## ordered Ba0.5Sr0.5Mg2Bi2 (space group P-3m1)
DFT-PBE results
hole mass (harmonic mean over directions): 0.086 m_e

## Mn2PF (space group R-3m)
DFT-PBEsol results
remark: not the ground state
density of states within about 0.2 eV of the Fermi level: 0.697 states/eV per atom
mean Fermi velocity: 3.074 10⁵ m/s
spin polarisation near the Fermi level: -29.99 %
largest spin moment on one atom: 3.417 μB

## V6Pd7Zn8Al8 (space group Fm-3m)
DFT-PBE results
net magnetic moment: 0.00 μB/atom

## TaO2F (space group P4_2/mmc), biaxially strained by -1.6% in the (100) plane
HSE06@PBE results
theoretical band gap: 3.98 eV
experiment: unstrained TaO2F (Pm-3m): optical gap = 4.1 eV (powder, diffuse reflectance)

## ordered Ge0.5Si0.5O2 (space group C2), +4.5% [001] uniaxial strain, lateral dimensions fixed
DFT-PBEsol results
theoretical band gap: 4.24 eV

## ordered Mg2Ge0.5Si0.5O4 (space group P3m1), biaxially strained by +3% in the (0001) plane, cell otherwise fixed
DFT (LDA) results
theoretical band gap: 3.66 eV

## CuNi2I6, sheet
PBE+rVV10L results
largest spin moment on one atom: 1.144 μB

## Sc2InGa3N6 (space group Pm)
DFT-PBEsol results
shortest distance from Sc to its first shell of neighbours: 2.182 Å
longest distance from Sc to its first shell of neighbours: 2.278 Å

## CaMgTe2 (space group P3m1), +1.2% biaxial strain in the (0001) plane
revPBE results
theoretical band gap: 2.38 eV

## NaBiTe2 (space group P4/mmm)
DFT-PBEsol results
volume: 30.9 Å³/atom

## Mo2S3Te (space group Imm2), at 4 GPa
vdW-DF-cx results
remark: doubtful
mean electron effective mass: 0.61 m_e

## hcp Ag (space group P63/mmc)
MACE-MPA-0 (machine-learned potential) results
bulk modulus: 80 GPa
experiment: Ag (Fm-3m): bulk modulus = 105 GPa (adiabatic)

## ordered In0.75Ga0.25Sb0.5P0.5 (space group Cmm2)
DFT-PBE results
theoretical band gap: 0.00 eV

## Ag4CuAl5 (space group P-6m2)
MACE-MPA-0 (machine-learned potential) results
volume: 16.2 Å³/atom

## TiOF2 (space group P4/mmm), at 3 GPa
DFT-PBE results
volume: 14.1 Å³/atom

## Sb2STe2, sheet, in-plane εxx = εyy = +1.5%
HSE06@PBE results
remark: doubtful
ionization energy: 5.93 eV

## Ni3Ag3Sn2 (space group Pmm2), at the lattice parameters of Ni3Pd3Sn2
DFT (r2SCAN) results
theoretical band gap: 0.00 eV

## La3Fe7Si2 (space group P6_3/mmc)
DFT-PBE results
formation energy: -0.16 eV/atom

## PbSnO3 (space group P4mm)
DFT (LDA) results
volume: 13.4 Å³/atom
experiment: PbSnO3 (Fd-3m): volume = 15.39 Å³/atom (diffraction)

## Li4MnCo3O8 (space group P2/m)
hybrid DFT (HSE06) results
net magnetic moment: 0.38 μB/atom

## Ni2AlAs (space group Pmn2_1)
MACE-MPA-0 (machine-learned potential) results
bulk modulus: 132 GPa

## InVP2Cl2 (space group Amm2)
vdW-DF2 results
remark: doubtful
density of states within about 0.2 eV of the Fermi level: 0.517 states/eV per atom

## ordered Sn0.5Ge0.5O2 (space group Cmmm)
HSE06@PBE results
theoretical band gap: 2.35 eV

## SnGeSi6 (space group R3m), +3.6% biaxial strain in the (0001) plane
AM05 results
energy relative to the unstrained cell: 30.68 meV/atom
mean in-plane stress, positive in tension: 5.800 GPa